DFT results

We ran SCAN on MoGe2 [P6222] and found that its volume per atom is 14.9 Å³/atom. Experimentally, MoGe2 (Pnma) has a volume of 15.65 Å³/atom (diffraction).
We ran MACE-MPA-0 (machine-learned potential) on the vanadium iron gallium carbide VFeGaC [P6_3mc, #186] and found that its volume per atom is 11.3 Å³/atom.
We ran DFT (PBEsol) on MnPd4CuGa2 [P4/mmm] (at 6 GPa) and found that its volume per atom is 13.4 Å³/atom.
When LiGe6 [Cmcm] is calculated with r2SCAN meta-GGA, the volume per atom is 21.8 Å³/atom.